tetragonal TiPtNi₂Ge₂ in P4mm | DFT-r2SCAN | calculated density: 10.13 g/cm3 | ⟨d_NN⟩: 2.418 Å | a-axis lattice constant: 3.678 Å | unit-cell parameter c: 6.130 Å | average nearest-neighbor distance at the 13-coordinate Pt site: 2.879 Å
tetragonal Na₂ScRuO₆ in P4/mmm, P4/mmm ordering, 67% unlike pairs | DFT-r2SCAN | calculated density: 3.921 g/cm3 | ⟨d_NN⟩: 2.067 Å
tetragonal Cu₂GeAs₂ in I4̄2d | DFT-r2SCAN | calculated density: 6.243 g/cm3 | ⟨d_NN⟩: 2.400 Å | a-axis lattice constant: 6.700 Å | unit-cell parameter c: 8.284 Å | average nearest-neighbor distance at the 5-coordinate As site: 2.415 Å
orthorhombic Na₃BrI₂ in Imm2 | DFT-PBEsol | calculated density: 2.736 g/cm3 | ⟨d_NN⟩: 2.908 Å | a-axis lattice constant: 4.871 Å | unit-cell edge length b: 14.69 Å | unit-cell parameter c: 6.832 Å | average nearest-neighbor distance at the 4-coordinate Na site: 2.984 Å
rhombohedral RbAlBiH in R3m | DFT-r2SCAN | calculated density: 4.603 g/cm3 | ⟨d_NN⟩: 2.242 Å | a-axis lattice constant: 4.493 Å | unit-cell parameter c: 19.96 Å | first-shell ⟨d⟩ at the Al site: 1.658 Å
cubic TiRhCoCu in F4̄3m | DFT-r2SCAN | calculated density: 8.800 g/cm3 | ⟨d_NN⟩: 2.558 Å | a-axis lattice constant: 5.908 Å | average nearest-neighbor distance at the 8-coordinate Ti site: 2.558 Å
orthorhombic SNF₃ in Pnma, under 2 GPa pressure | HSE06+D3 | calculated density: 2.562 g/cm3 | ⟨d_NN⟩: 1.482 Å | smallest first-neighbour distance of nitrogen: 1.400 Å | first-shell N bond distance (max.): 1.400 Å
tetragonal La₃Pt₂O₇ in I4/mmm | DFT-r2SCAN | calculated density: 8.980 g/cm3 | ⟨d_NN⟩: 2.158 Å | a-axis lattice constant: 4.031 Å | unit-cell parameter c: 20.91 Å | average nearest-neighbor distance at the 6-coordinate Pt site: 2.104 Å
Ir2Ag3Cu2 in C2/m | DFT-PBEsol | calculated density: 13.69 g/cm3 | ⟨d_NN⟩: 2.597 Å | a-axis lattice constant: 8.635 Å | unit-cell edge length b: 3.924 Å | unit-cell parameter c: 6.028 Å | conventional-cell β: 97.30 °
hexagonal NaSnSb in P6₃mc | DFT-r2SCAN | calculated density: 4.582 g/cm3 | ⟨d_NN⟩: 3.030 Å | a-axis lattice constant: 4.316 Å | unit-cell parameter c: 11.84 Å | average nearest-neighbor distance at the 3-coordinate Sn site: 2.895 Å
Sc4SiSe2S in Cmmm | DFT-r2SCAN | calculated density: 4.165 g/cm3 | ⟨d_NN⟩: 2.679 Å
orthorhombic Zr₂Ti₂Fe₂As₃ in Ima2 | DFT-r2SCAN | calculated density: 7.355 g/cm3 | ⟨d_NN⟩: 2.533 Å | a-axis lattice constant: 7.148 Å | unit-cell edge length b: 11.32 Å | unit-cell parameter c: 6.859 Å
orthorhombic Fe₈Au in Immm, ferromagnetic (001) planes stacked antiferromagnetically | DFT-PBEsol (remark: doubtful: the cells may differ in a second way, such as a distortion that only some of them made, so their differences needn't come from the stated change) | calculated density: 10.75 g/cm3 | ⟨d_NN⟩: 2.343 Å
rhombohedral Cd₂Zn₅S₄Se₃ in R3m | DFT-HSE06 | calculated density: 4.765 g/cm3 | ⟨d_NN⟩: 2.402 Å | a-axis lattice constant: 3.998 Å | unit-cell parameter c: 69.26 Å | average nearest-neighbor distance at the 4-coordinate Cd site: 2.570 Å
LaCu2Ga2 in P4/nmm | DFT-r2SCAN | calculated density: 7.353 g/cm3 | ⟨d_NN⟩: 2.634 Å | a-axis lattice constant: 4.274 Å | unit-cell parameter c: 10.03 Å | first-shell ⟨d⟩ at the Cu site: 2.485 Å
monoclinic Cu₄CoSi₂S₇ in C2 | DFT-HSE06 (remark: not the ground state) | calculated density: 3.917 g/cm3 | ⟨d_NN⟩: 2.194 Å | a-axis lattice constant: 11.66 Å | unit-cell edge length b: 5.313 Å | unit-cell parameter c: 8.213 Å | conventional-cell β: 98.34 °
tetragonal BaPdRuGe₂ in I4̄m2 | DFT-PBEsol | calculated density: 7.845 g/cm3 | ⟨d_NN⟩: 2.642 Å | a-axis lattice constant: 4.178 Å | average nearest-neighbor distance at the 16-coordinate Ba site: 3.517 Å
Li3PO4 in P-43m | DFT-r2SCAN | calculated density: 2.539 g/cm3 | ⟨d_NN⟩: 1.696 Å | a-axis lattice constant: 4.231 Å | average nearest-neighbor distance at the 4-coordinate Li site: 1.946 Å; vs experiment: Li3PO4 (phase not stated): density = 2.45 g/cm³
YTlSe2 in R-3m | DFT-r2SCAN | calculated density: 6.428 g/cm3 | ⟨d_NN⟩: 2.991 Å | a-axis lattice constant: 4.170 Å | unit-cell parameter c: 23.23 Å | average nearest-neighbor distance at the 6-coordinate Y site: 2.880 Å; vs experiment: a = 4.2, c = 23.26 Å (α-NaFeO2 type); YTlSe2 (monoclinic): density = 6.34 g/cm³ (X-ray)
rock-salt plutonium monobismuthide | DFT-PBEsol | calculated density: 12.14 g/cm3 | ⟨d_NN⟩: 3.140 Å | a-axis lattice constant: 6.281 Å | average nearest-neighbor distance at the 6-coordinate Bi site: 3.140 Å; vs experiment: density = 11.62 g/cm³ (fcc), a = 6.35 Å (X-ray diffraction)
trigonal Ge₃Cl₂Br₄ in P3̄m1 | r2SCAN+rVV10 | calculated density: 4.035 g/cm3 | ⟨d_NN⟩: 2.753 Å | a-axis lattice constant: 3.953 Å | unit-cell parameter c: 18.50 Å | average nearest-neighbor distance at the 6-coordinate Ge site: 2.767 Å
triclinic Pb₂Cd₂SnSe₅ in P1̄, P1̄ ordering, 50% unlike pairs | DFT-PBEsol | calculated density: 7.497 g/cm3 | ⟨d_NN⟩: 2.864 Å | a-axis lattice constant: 7.220 Å | unit-cell edge length b: 8.303 Å | unit-cell parameter c: 9.334 Å
ScN in P-6m2 | DFT-r2SCAN | calculated density: 4.166 g/cm3 | ⟨d_NN⟩: 2.280 Å | a-axis lattice constant: 3.101 Å | unit-cell parameter c: 2.823 Å | average nearest-neighbor distance at the 6-coordinate Sc site: 2.280 Å; vs experiment: ScN (B1, Fm-3m): density = 4.21 g/cm³
TaCoIr in P63/mmc | DFT-r2SCAN | calculated density: 17.35 g/cm3 | ⟨d_NN⟩: 2.517 Å | a-axis lattice constant: 4.234 Å | unit-cell parameter c: 5.327 Å | average nearest-neighbor distance at the 12-coordinate Ir site: 2.764 Å